Simulation summary

| Formula | Space group | Method | Calculated bandgap [eV] | observed |
|---|---|---|---|---|
| Cu$_3$KS$_2$ | No. 164 | hybrid DFT (HSE06) | 2.23 | Cu3KS2 (C2/m): band gap 1.46 eV (powder, UV-vis absorption) |
| AlLiO$_2$ | No. 166 | hybrid DFT (HSE06) | 5.60 | - |